Computed values

monoclinic Cs2Ge2IBr5 [Pm, no. 6] by r²SCAN+rVV10 -> volume 36.2 A^3/atom
tetragonal NaAgSb [P4/nmm, no. 129] by DFT (r2SCAN) -> volume 24.8 A^3/atom
hexagonal Mn4Se3S [P-6m2, no. 187] by r²SCAN+rVV10 -> volume 18.8 A^3/atom
cubic Cs2HfF6 [Fm-3m, no. 225] by PBE0 -> volume 23.1 A^3/atom [experimental value: Cs2HfF6 (P-3m1): volume = 19.65 Å³/atom (diffraction)]
D022 VAl3 by DFT (r2SCAN) -> volume 14.4 A^3/atom
cubic SrY3Bi4 [Pm-3m, no. 221] by DFT (r2SCAN) -> volume 33.1 A^3/atom
monoclinic TaW2Al8 [C2/m, no. 12] by DFT (r2SCAN) -> volume 15.2 A^3/atom
hexagonal RbBa4Zn2Al3Bi [P-6m2, no. 187] by DFT (r2SCAN) -> volume 32.6 A^3/atom
Hf2InB2 [P-6m2] by DFT (r2SCAN) -> volume 14.7 A^3/atom
rhombohedral NaSbSe2 [R-3m, no. 166] by DFT (r2SCAN) -> volume 25.8 A^3/atom
ilmenite NaSbO3 by DFT (r2SCAN) -> volume 13.0 A^3/atom [experimental value: volume = 12.92 Å³/atom (diffraction)]
orthorhombic SnO [Cmcm, no. 63] by r²SCAN+rVV10 -> volume 21.4 A^3/atom [experimental value: SnO (P4/nmm): volume = 17.48 Å³/atom (diffraction)]